Calculated properties

HgZnSTe (I212121), neutral S interstitial, 32-atom host supercell, chemical potentials taken from the elemental phases by DFT (r2SCAN) → E_form 1.11 eV
niobium monosulfide (P3m1), Cd atom occupying a Nb lattice site, sublattice concentration 1/18 by SevenNet-0 (machine-learned potential) → substitution energy 2.44 eV
Tl2VCl6 (Fm-3m) by PBEsol+DMFT → largest long-lived d-shell local moment in the paramagnetic state 1.069 μB, largest unscreened (instantaneous) d-shell local moment 1.679 μB
Sn3TeSe3 (P21/m) by SOGGA (remark: doubtful: it includes the strain energy of another functional's geometry) → formation enthalpy -0.31 eV/atom
Sc3IrO (Cmcm), Se substituting for O, 1 in 6 by TM → N(E) within ~0.4 eV of E_F 0.714 states/eV per atom
TaTi5WCo5 (Imm2) by MACE-MPA-0 (machine-learned potential) → v_t (polycrystal) 2.466 km s⁻¹, elastic Debye temperature θ_D 344.0 K
Ti5MoMn6 (Immm), (001)-oriented surface, 18.7 Å thick by DFT-PBEsol → magnetic moment 0.16 μ_B/atom
Y4Zn3Sn (R-3m), (10-10)-oriented surface, 7.3 Å thick by PET-OMAD-S (machine-learned potential) → surface formation energy 1.14 J m⁻²
Cs2TlCl5 (I4mm) by PET-MAD-S 1.6 (machine-learned potential) → cell volume per atom 36.6 A^3/atom [measured: Cs2TlCl5 (Pnma): volume = 32.49 Å³/atom (diffraction)]
LaPtAuSi2 (P4/nmm) by DFT (r2SCAN) → N(E) within ~0.2 eV of E_F 0.301 states/eV per atom
Nb8SnAu3C4 (Imm2) by PET-OMat-S (machine-learned potential) → shear modulus (VRH average) 72.49 GPa, E_VRH 190.4 GPa, Γ-point frequency of the computational cell's topmost phonon branch 643.5 cm-1, mixing enthalpy with respect to P63/mmc Nb2AuC and P63/mmc Nb2SnC -17.90 meV/atom, Poisson's ratio (Voigt–Reuss–Hill average) 0.313, v_L (polycrystal) 5.150 km s⁻¹
TaNb2WSe8 (Pmm2), neutral W-on-Ta antisite, 48-atom cell by HSE06+D3(BJ) → N(E) within ~0.4 eV of E_F 0.330 states/eV per atom
Ti8Ir2Ga (C2/m), (110)-oriented surface, 12.3 Å thick by DFT (r2SCAN) → average nearest-neighbor distance 2.583 angstrom, film thickness (nucleus to nucleus) 11.93 angstrom, min. internuclear distance 2.408 angstrom
MoNi2Si2 (P4/mbm), (100) surface, 10.1 Å film by DFT (r2SCAN) → average nearest-neighbor distance 2.369 angstrom, film thickness (nucleus to nucleus) 8.815 angstrom, min. internuclear distance 2.258 angstrom
RbBeI3 (C2/m), neutral interstitial Xe atom, 30-atom host supercell, chemical potentials taken from the elemental phases by DFT (LDA) (remark: doubtful: it includes the strain energy of another functional's geometry) → E_form 0.20 eV
VFe2Pt2, (001) film, about 8 Å thick ({110} on the underlying tetragonal axes) by PBEsol+DMFT → largest long-lived d-shell local moment in the paramagnetic state 2.371 μB, largest unscreened (instantaneous) d-shell local moment 2.670 μB